Sn$_{3}$ZrO$_{8}$ (P2/c) by r²SCAN, quasi-harmonic to first order -> α$_{V}$/3 at 300 K (r2SCAN) 3.5 ×10⁻⁶ K⁻¹, r²SCAN mean coefficient of linear thermal expansion (CLTE) between 300 and 1000 K 4.8 ×10⁻⁶ K⁻¹, r2SCAN-calculated mean Grüneisen constant at 300 K 0.77, r2SCAN thermal pressure coefficient at 300 K 1.97 MPa/K
Ga$_{4}$Ni$_{8}$HfMg$_{3}$ (Pm$\bar{3}$m) by r²SCAN, quasi-harmonic to first order -> α$_{V}$/3 at 300 K (r2SCAN) 14.8 ×10⁻⁶ K⁻¹, r²SCAN mean coefficient of linear thermal expansion (CLTE) between 300 and 1000 K 15.6 ×10⁻⁶ K⁻¹, r2SCAN-calculated mean Grüneisen constant at 300 K 2.05, r2SCAN thermal pressure coefficient at 300 K 6.23 MPa/K
SnNi$_{4}$Mg$_{2}$Sb (P4/mmm) by r²SCAN, quasi-harmonic to first order -> α$_{V}$/3 at 300 K (r2SCAN) 18.1 ×10⁻⁶ K⁻¹, r2SCAN-calculated mean Grüneisen constant at 300 K 2.46, r2SCAN thermal pressure coefficient at 300 K 6.77 MPa/K
CoIr4 (I4/m) by r²SCAN, quasi-harmonic to first order -> α$_{V}$/3 at 300 K (r2SCAN) 7.0 ×10⁻⁶ K⁻¹, r²SCAN mean coefficient of linear thermal expansion (CLTE) between 300 and 1000 K 7.4 ×10⁻⁶ K⁻¹, r2SCAN-calculated mean Grüneisen constant at 300 K 2.33, r2SCAN thermal pressure coefficient at 300 K 6.89 MPa/K
ZnGeTeO$_{6}$ (P312) by r²SCAN, quasi-harmonic to first order -> α$_{V}$/3 at 300 K (r2SCAN) 8.9 ×10⁻⁶ K⁻¹, r²SCAN mean coefficient of linear thermal expansion (CLTE) between 300 and 1000 K 10.3 ×10⁻⁶ K⁻¹, r2SCAN-calculated mean Grüneisen constant at 300 K 1.35, r2SCAN thermal pressure coefficient at 300 K 3.69 MPa/K
lithium-intercalated graphite (LiC$_{6}$) by r²SCAN+rVV10, quasi-harmonic to first order -> α$_{V}$/3 at 300 K (r2SCAN) 14.2 ×10⁻⁶ K⁻¹, r²SCAN mean coefficient of linear thermal expansion (CLTE) between 300 and 1000 K 17.8 ×10⁻⁶ K⁻¹, r2SCAN-calculated mean Grüneisen constant at 300 K 1.26, r2SCAN thermal pressure coefficient at 300 K 2.72 MPa/K
FeLiKRbF$_{6}$ (F$\bar{4}$3m) by r²SCAN, quasi-harmonic to first order -> α$_{V}$/3 at 300 K (r2SCAN) 35.7 ×10⁻⁶ K⁻¹, r2SCAN-calculated mean Grüneisen constant at 300 K 1.90, r2SCAN thermal pressure coefficient at 300 K 5.18 MPa/K
Ti$_{3}$La$_{4}$O$_{12}$ (R$\bar{3}$) by r²SCAN, quasi-harmonic to first order -> α$_{V}$/3 at 300 K (r2SCAN) 10.5 ×10⁻⁶ K⁻¹, r²SCAN mean coefficient of linear thermal expansion (CLTE) between 300 and 1000 K 11.6 ×10⁻⁶ K⁻¹, r2SCAN-calculated mean Grüneisen constant at 300 K 1.86, r2SCAN thermal pressure coefficient at 300 K 4.98 MPa/K
V$_{3}$Ta$_{3}$C (I4$_{1}$/amd) by r²SCAN, quasi-harmonic to first order -> α$_{V}$/3 at 300 K (r2SCAN) 5.9 ×10⁻⁶ K⁻¹, r²SCAN mean coefficient of linear thermal expansion (CLTE) between 300 and 1000 K 6.4 ×10⁻⁶ K⁻¹, r2SCAN-calculated mean Grüneisen constant at 300 K 1.33, r2SCAN thermal pressure coefficient at 300 K 3.44 MPa/K
ZrLu$_{2}$O$_{5}$ (Cmcm) by r²SCAN, quasi-harmonic to first order -> α$_{V}$/3 at 300 K (r2SCAN) 4.0 ×10⁻⁶ K⁻¹, r²SCAN mean coefficient of linear thermal expansion (CLTE) between 300 and 1000 K 5.1 ×10⁻⁶ K⁻¹, r2SCAN-calculated mean Grüneisen constant at 300 K 0.86, r2SCAN thermal pressure coefficient at 300 K 1.87 MPa/K, axial thermal expansivity along a at T = 300 K from r²SCAN 4.0 ×10⁻⁶ K⁻¹, r2SCAN lattice thermal expansion coefficient (1/b)(db/dT) at 300 K 3.0 ×10⁻⁶ K⁻¹
Li6BeO4 (P63mc) by r²SCAN, quasi-harmonic to first order -> α$_{V}$/3 at 300 K (r2SCAN) 17.3 ×10⁻⁶ K⁻¹, r2SCAN-calculated mean Grüneisen constant at 300 K 1.27, r2SCAN thermal pressure coefficient at 300 K 4.68 MPa/K
Na$_{5}$Ca$_{4}$As$_{4}$O$_{16}$F (I$\bar{4}$) by r²SCAN, quasi-harmonic to first order -> α$_{V}$/3 at 300 K (r2SCAN) 18.5 ×10⁻⁶ K⁻¹, r2SCAN-calculated mean Grüneisen constant at 300 K 1.55, r2SCAN thermal pressure coefficient at 300 K 3.81 MPa/K
Pt$_{3}$CaO$_{6}$ (Cmmm) by r²SCAN, quasi-harmonic to first order -> α$_{V}$/3 at 300 K (r2SCAN) 5.2 ×10⁻⁶ K⁻¹, r²SCAN mean coefficient of linear thermal expansion (CLTE) between 300 and 1000 K 6.7 ×10⁻⁶ K⁻¹, r2SCAN-calculated mean Grüneisen constant at 300 K 1.22, r2SCAN thermal pressure coefficient at 300 K 3.13 MPa/K
V$_{2}$Ca$_{3}$O$_{8}$ (C2/c) by r²SCAN, quasi-harmonic to first order -> α$_{V}$/3 at 300 K (r2SCAN) 12.4 ×10⁻⁶ K⁻¹, r²SCAN mean coefficient of linear thermal expansion (CLTE) between 300 and 1000 K 13.6 ×10⁻⁶ K⁻¹, r2SCAN-calculated mean Grüneisen constant at 300 K 1.43, r2SCAN thermal pressure coefficient at 300 K 3.53 MPa/K [experiment: V2Ca3O8 (II, trigonal, R3c): linear thermal expansion coefficient 11.8 10⁻⁶/K (along c, 293 K)]
CuCoTi$_{2}$ (Fm$\bar{3}$m) by r²SCAN, quasi-harmonic to first order -> α$_{V}$/3 at 300 K (r2SCAN) 8.7 ×10⁻⁶ K⁻¹, r²SCAN mean coefficient of linear thermal expansion (CLTE) between 300 and 1000 K 9.0 ×10⁻⁶ K⁻¹, r2SCAN-calculated mean Grüneisen constant at 300 K 1.34, r2SCAN thermal pressure coefficient at 300 K 3.78 MPa/K
Co$_{2}$MgO$_{4}$ (R3m) by r²SCAN, quasi-harmonic to first order -> α$_{V}$/3 at 300 K (r2SCAN) 6.6 ×10⁻⁶ K⁻¹, r²SCAN mean coefficient of linear thermal expansion (CLTE) between 300 and 1000 K 8.7 ×10⁻⁶ K⁻¹, r2SCAN-calculated mean Grüneisen constant at 300 K 1.21, r2SCAN thermal pressure coefficient at 300 K 3.79 MPa/K
CoO$_{2}$ (Pbcn) by r²SCAN, quasi-harmonic to first order -> α$_{V}$/3 at 300 K (r2SCAN) 6.0 ×10⁻⁶ K⁻¹, r²SCAN mean coefficient of linear thermal expansion (CLTE) between 300 and 1000 K 8.1 ×10⁻⁶ K⁻¹, r2SCAN-calculated mean Grüneisen constant at 300 K 1.34, r2SCAN thermal pressure coefficient at 300 K 4.45 MPa/K
Cu2Ag6Zn3Si2 (Pmma) by r²SCAN, quasi-harmonic to first order -> α$_{V}$/3 at 300 K (r2SCAN) 20.2 ×10⁻⁶ K⁻¹, r2SCAN-calculated mean Grüneisen constant at 300 K 2.42, r2SCAN thermal pressure coefficient at 300 K 6.17 MPa/K
Co$_{16}$Zr$_{3}$Lu$_{5}$ (P$\bar{4}$3m) by r²SCAN, quasi-harmonic to first order -> α$_{V}$/3 at 300 K (r2SCAN) 13.9 ×10⁻⁶ K⁻¹, r²SCAN mean coefficient of linear thermal expansion (CLTE) between 300 and 1000 K 14.9 ×10⁻⁶ K⁻¹, r2SCAN-calculated mean Grüneisen constant at 300 K 2.04, r2SCAN thermal pressure coefficient at 300 K 5.70 MPa/K
IrY$_{6}$O$_{12}$ (R$\bar{3}$) by r²SCAN, quasi-harmonic to first order -> α$_{V}$/3 at 300 K (r2SCAN) 8.0 ×10⁻⁶ K⁻¹, r²SCAN mean coefficient of linear thermal expansion (CLTE) between 300 and 1000 K 9.2 ×10⁻⁶ K⁻¹, r2SCAN-calculated mean Grüneisen constant at 300 K 1.51, r2SCAN thermal pressure coefficient at 300 K 3.66 MPa/K
ZnFe$_{4}$Ta$_{2}$Si (P4/mmm) by r²SCAN+rVV10, quasi-harmonic to first order -> α$_{V}$/3 at 300 K (r2SCAN) 6.4 ×10⁻⁶ K⁻¹, r²SCAN mean coefficient of linear thermal expansion (CLTE) between 300 and 1000 K 6.9 ×10⁻⁶ K⁻¹, r2SCAN-calculated mean Grüneisen constant at 300 K 1.62, r2SCAN thermal pressure coefficient at 300 K 4.90 MPa/K
ZnAl2S4 (I-4) by r²SCAN, quasi-harmonic to first order -> α$_{V}$/3 at 300 K (r2SCAN) 6.8 ×10⁻⁶ K⁻¹, r²SCAN mean coefficient of linear thermal expansion (CLTE) between 300 and 1000 K 7.8 ×10⁻⁶ K⁻¹, r2SCAN-calculated mean Grüneisen constant at 300 K 0.62, r2SCAN thermal pressure coefficient at 300 K 1.04 MPa/K
NbLaO$_{4}$ (P2/c) by r²SCAN, quasi-harmonic to first order -> α$_{V}$/3 at 300 K (r2SCAN) 7.8 ×10⁻⁶ K⁻¹, r²SCAN mean coefficient of linear thermal expansion (CLTE) between 300 and 1000 K 8.8 ×10⁻⁶ K⁻¹, r2SCAN-calculated mean Grüneisen constant at 300 K 1.38, r2SCAN thermal pressure coefficient at 300 K 3.22 MPa/K, axial thermal expansivity along a at T = 300 K from r²SCAN 2.1 ×10⁻⁶ K⁻¹, r2SCAN lattice thermal expansion coefficient (1/b)(db/dT) at 300 K 10.2 ×10⁻⁶ K⁻¹ [experiment: NbLaO4 (C2/c): linear thermal expansion coefficient 16 10⁻⁶/K (polycrystal, 100% dense, 323 to 773 K, dilatometry); NbLaO4 (monoclinic fergusonite-type, C2/c): linear thermal expansion coefficient 15 10⁻⁶/K (average below the monoclinic-tetragonal transition)]
CoB (Pnma) by r²SCAN, quasi-harmonic to first order -> α$_{V}$/3 at 300 K (r2SCAN) 7.5 ×10⁻⁶ K⁻¹, r²SCAN mean coefficient of linear thermal expansion (CLTE) between 300 and 1000 K 9.4 ×10⁻⁶ K⁻¹, r2SCAN-calculated mean Grüneisen constant at 300 K 1.79, r2SCAN thermal pressure coefficient at 300 K 7.04 MPa/K